First-principles data

Na2MgC2O6 in R-3 by HSE06 hybrid DFT => computed minimum direct band gap 6.650 eV
CdHgSe2 in Cm, No. 8, -0.75% isotropic strain within the (001) plane by MS2 (remark: doubtful: the gap is so narrow that the bands may be crossed or inverted) => computed minimum direct band gap 0.044 eV
PbMg4SeTe4 in I4/mmm, No. 139, P = 2 GPa by SCAN+rVV10 => computed minimum direct band gap 1.159 eV
stannite-type CuMn2InSe4, -2.25% isotropic strain within the (001) plane by LDA+U+SOC => computed minimum direct band gap 0.940 eV
AgPbTeF in P4/nmm, at 6 GPa by r2SCANh => computed minimum direct band gap 2.383 eV
BaYCuS3 in Cmcm, No. 63, [001]–[010] shear strain: +2.25% by r2SCAN+D3(BJ) => computed minimum direct band gap 1.585 eV
InScSeTe2 in R-3m, No. 166 by HSE06 hybrid DFT => computed minimum direct band gap 1.406 eV
bismuth oxyselenide in I4/mmm, No. 139, [100]–[001] shear strain: +3.6% by TASK => computed minimum direct band gap 2.311 eV
ScInGa2N4 in R-3m, +2.4% biaxial strain in the (0001) plane, other dimensions held by SCAN+rVV10 => computed minimum direct band gap 1.869 eV
Li3TaTe4 in P-43m, No. 215 by r2SCAN meta-GGA => computed minimum direct band gap 2.312 eV
tellurium in R-3, No. 148, P = 0.5 GPa by HSE06 hybrid DFT => computed minimum direct band gap 1.328 eV; vs lab value: Te (P3221) at ambient pressure: band gap 0.33 eV
MgHgZn3Se5 in R3m, No. 160, using the MgHgZn3S5 cell parameters by GGA-PBEsol => computed minimum direct band gap 0.655 eV
AgZnF3 fluoroperovskite, using the KZnF3 cell parameters by HSE06 hybrid DFT => computed minimum direct band gap 4.517 eV
KNbTe2 in P6_3/mmc, No. 194 by DD-r2SCANH => computed minimum direct band gap 1.168 eV
Se2S in C2, No. 5, +2.4% isotropic strain within the (010) plane by HSE06+D3(BJ) => computed minimum direct band gap 2.044 eV
Ba2Nb2O7 in C2/m, at 8 GPa by r2SCANh => computed minimum direct band gap 4.515 eV